Calculated properties

formula & space group & system & functional & remark & result & observed \\
\hline
CdZnCl2Br2 & Cm & sheet, 2 layers & LDA & - & electron effective mass 0.31 m_e & - \\
ScInN2 & P3m1 & - & B3LYP+D3(BJ)-ATM & - & theoretical band gap 2.9 eV & - \\
alpha-quartz SiO2 & - & (0001) facet, 9.2 Å thick & HSE06 & - & electron affinity 4.4 eV & SiO2 (amorphous): electron affinity 0.9 eV (298 K) \\
HfGeO4 & Cmmm, no. 65 & - & MACE-MPA-0+D3(BJ) (machine-learned potential) & - & bulk modulus 202 GPa & HfGeO4 (I41/a): bulk modulus 242 GPa (high-pressure angle-dispersive powder X-ray diffraction) \\
Ga4P3As & P-4m2 & Al substituting for Ga (next to 2 As and 2 P), 1 in 16 & LDA & - & substitution energy -0.3 eV & - \\
ZnAlGaSe4 & I-4, no. 82 & - & LDA & - & theoretical widest gap near the Fermi level 1.758 eV; theoretical gap between filled and empty levels 1.758 eV & - \\
TiV7Al4C4 & Pm, no. 6 & Nb replacing vanadium (site 7 of 7), dopant: Nb, 14.3% & optB88-vdW & - & density of states within about 0.4 eV of the Fermi level 0.540 states/eV per atom & - \\
WVS3Se & P3m1 & neutral V vacancy, 24-atom cell & r2SCAN & - & density of states within about 0.4 eV of the Fermi level 0.322 states/eV per atom & - \\
2H-SiC & - & (11-20) facet, film thickness: 12.3 Å, termination: H & PBE & doubtful: it includes the strain energy of another functional's geometry & surface energy relative to the bulk and H2 molecules -0.110 J/m² & - \\
MnSiSb2 & P3m1, no. 156 & - & LDA & - & density of states within about 0.2 eV of the Fermi level 0.453 states/eV per atom; mean Fermi velocity 4.373 10⁵ m/s; spin polarisation near the Fermi level -30.41 %; largest spin moment on one atom 3.988 μB & - \\
LuSc3Ga2Al2O12 & R3, no. 146 & - & SevenNet-0 (machine-learned potential) & doubtful: the cell and its end members may not have kept one structure & energy of mixing from Lu2GaAlO6 and Sc2GaAlO6 in the R3 structure 2.173 meV/atom & - \\
In2Al2N3As & Cm, no. 8 & (010) facet, 5.3 Å thick & PBEsol & - & surface energy 1.1 J/m2 & - \\
GaN & - & - & Stillinger-Weber (force field) & - & volume 11 Å³/atom & volume 11.52 Å³/atom (diffraction) \\
TiSnSe4 & - & 2D slab & revPBE & - & theoretical band gap 0.0 eV & - \\
Pd & - & (111) facet, 6.7 Å thick & r2SCAN & doubtful: it includes the strain energy of another functional's geometry & surface energy 1.5 J/m2 & Pd (fcc, Fm-3m): mean surface energy 2.1 J/m² \\
ordered Sn0.5Ge0.25Si0.25O2 & C2/m, no. 12 & In replacing Sn, 1/6 substitution & LDA & - & lattice constant a 9.045 Å; lattice constant b 5.983 Å; lattice constant c 4.537 Å; mean distance from the doped site to its 6 nearest neighbours 2.097 Å; change in volume per atom 0.945 % & - \\